According to PET-OMat-S (machine-learned potential), AlAs3Ga2 (#186) has an average volume per atom of 23.7 Å³/atom.
According to DFT-PBEsol, BiO2 (P42/mnm) (+2.4% uniaxial strain along [001]) has an average volume per atom of 15.4 Å³/atom. Measurements on unstrained BiO2 (P21/m) find a volume of 23.80 Å³/atom (298 K, diffraction).
According to PW91, HfO6VZr (#156) has an average volume per atom of 10.4 Å³/atom.
At the MACE-MPA-0 (machine-learned potential) level, Ta2O5 (Cmmm) shows an average volume per atom of 14.2 Å³/atom. As measured, Ta2O5 (Pmmm) has a volume of 12.73 Å³/atom (diffraction).
At the DFT-PBEsol level, AlInSb2 (#8) (+1% uniaxial deformation along [001]) shows an average volume per atom of 31.9 Å³/atom.
At the DFT-PBE level, Au5CoSn6 (P-3m1) shows an average volume per atom of 22.4 Å³/atom.
According to rigid-ion Morse (force field), ZnSnO3 (R3c) has an average volume per atom of 11.0 Å³/atom.
At the SevenNet-0 (machine-learned potential) level, NaTlSb2Se4 (C2/m) (-1% uniaxial strain along [001]) shows an average volume per atom of 28.2 Å³/atom.
According to CHGNet 0.3.0 (machine-learned potential), spinel MgO4Rh2 has an average volume per atom of 11.6 Å³/atom. In experiments on it, the volume is 11.08 Å³/atom (diffraction).
According to MACE-MPA-0 (machine-learned potential), GeMoSi (#107) has an average volume per atom of 14.5 Å³/atom.
At the DFT-PBEsol level, C2NbTa (#12) shows an average volume per atom of 11.0 Å³/atom.
At the revPBE level, alpha-Ti (P63/mmc) shows an average volume per atom of 17.8 Å³/atom. In the lab, it shows a volume of 17.66 Å³/atom (diffraction).